Simulation summary

Within GGA-PBEsol, Sr₃P₄(010) surface (No. 43) (12.9 Å thick film) is found to have an electron affinity (EA) of 2.4 eV.
A two-dimensional crystal of Bi₅SbTe₉ (No. 8) (2-layer) was studied in r2SCAN+D3(BJ) (remark: doubtful), where its electron affinity (EA) equals 4.3 eV.
Al₄P₃As(010) surface (No. 8) (5.9 Å thick film) was studied in GGA-PBEsol, where its electron affinity (EA) equals 5.2 eV.
The (11-20) surface of MnHgSSe (P3m1) (4.1 Å film) was studied in GGA-PBEsol, where its electron affinity (EA) equals 4.4 eV.
In₂GaAlN₄(010) surface (No. 8) (5.0 Å thick film) was studied in GGA-PBE, where its electron affinity (EA) equals 4.6 eV.
Ga₂Al₃As₄Sb(11-20) surface (No. 160) (6.1 Å thick film) was studied in GGA-PBEsol, where its electron affinity (EA) equals 5.0 eV.
chalcopyrite copper indium diselenide(110) surface (No. 122) (10.2 Å thick film) was studied in LDA, where its electron affinity (EA) equals 4.6 eV. Experiment gives CuInSe2 (I-42d) an electron affinity of 4.58 eV.
The (010) surface of γ-Y2Si2O7 (P21/c) (10.8 Å film) was studied in r²SCAN, where its electron affinity (EA) equals 1.9 eV.
A (110) slab of MgO (magnesium oxide) (~12 Å thick, outermost Mg replaced by Zn) was studied in TPSS, where its electron affinity (EA) equals 4.2 eV.
Within r2SCAN+rVV10, the (110) surface of AlN (F-43m) (4.6 Å film) is found to have an electron affinity (EA) of 3.3 eV. Experiment gives AlN (phase not stated) an electron affinity of 1.9 eV (clean surface, approximate).
HfSnS₄(110) surface (No. 74) (7.7 Å thick film) was studied in r²SCAN, where its electron affinity (EA) equals 5.2 eV.
Within PW91, NaHFCl(11-20) surface (No. 160) (6.1 Å thick film) is found to have an electron affinity (EA) of 1.7 eV.
Within HSE, a two-dimensional crystal of alpha-tin selenide (No. 62) (2-layer) is found to have an electron affinity (EA) of 3.4 eV. Measurements on SnSe (orthorhombic (GeS-type, Pnma)) find an electron affinity of 4.03 eV ((100) face, photoemission plus optical absorption).
Within HSE, the (110) surface plane of GeSe₂ (germanium diselenide) (No. 122) (10.7 Å thick film) is found to have an electron affinity (EA) of 4.5 eV.
rutile hafnium oxide(001) surface (No. 136) (8.0 Å thick film) was studied in r²SCAN, where its electron affinity (EA) equals 1.7 eV. Experiment gives HfO2 (phase not stated) an electron affinity of 2.7 eV.
A (100) slab of TiO₂ (titanium dioxide) (thickness: approx. 9 Å) was studied in RPBE, where its electron affinity (EA) equals 5.2 eV.
The (100) surface plane of BaH₂ (barium hydride) (No. 62) (16.6 Å thick film) was studied in WC, where its electron affinity (EA) equals 2.1 eV.
beta-silicon carbide(110) surface (H-terminated 10.8 Å slab) was studied in r²SCAN, where its electron affinity (EA) equals 3.1 eV.
A sheet of W4S3O5 was studied in PBEsol0 (remark: doubtful), where its electron affinity (EA) equals 3.4 eV.
YScInN₃(110) surface (No. 107) (4.7 Å thick film) was studied in LDA, where its electron affinity (EA) equals 3.4 eV.
A two-dimensional crystal of Mo₂S₃Se (No. 8) (2-layer) was studied in LDA (remark: doubtful), where its electron affinity (EA) equals 4.9 eV.
PbSbO₂Cl(100) surface (No. 63) (5.7 Å thick film) was studied in GGA-PBE, where its electron affinity (EA) equals 4.3 eV.
A two-dimensional crystal of InTe (indium monotelluride) was studied in GGA-PBEsol, where its electron affinity (EA) equals 3.7 eV.
Within HSE, a sheet of Si3H is found to have an electron affinity (EA) of 3.4 eV.
Within LDA, the (11-20) surface plane of InGaZnO₄ (IGZO) (No. 160) (4.9 Å thick film) is found to have an electron affinity (EA) of 5.0 eV.
MgZnO₂(110) surface (No. 123) (8.5 Å thick film) was studied in HSE06@PBE, where its electron affinity (EA) equals 2.9 eV.
A two-dimensional crystal of Pt₂TeSSe₂ was studied in HSE (remark: doubtful), where its electron affinity (EA) equals 4.1 eV.
AgAsO₂(001) surface (No. 5) (6.3 Å thick film) was studied in GGA-PBE, where its electron affinity (EA) equals 2.8 eV.
A two-dimensional crystal of GeSb₂Se₂Te₂ (No. 160) (1 ML) was studied in rev-vdW-DF2 (remark: doubtful), where its electron affinity (EA) equals 5.0 eV.
Within GGA-PBE, the (100) surface plane of low cristobalite (silica) (5.1 Å thick film) is found to have an electron affinity (EA) of 2.9 eV. In the lab, SiO2 (amorphous) shows an electron affinity of 0.9 eV (298 K).
Within HSE06@PBE, CaZn₂As₂(11-20) surface (No. 164) (8.4 Å thick film) is found to have an electron affinity (EA) of 3.0 eV.
Within vdW-DF2, a two-dimensional crystal of α-molybdenum trioxide (2-layer) is found to have an electron affinity (EA) of 7.0 eV. Experimentally, MoO3 (Pnma) has an electron affinity of 6.4 eV.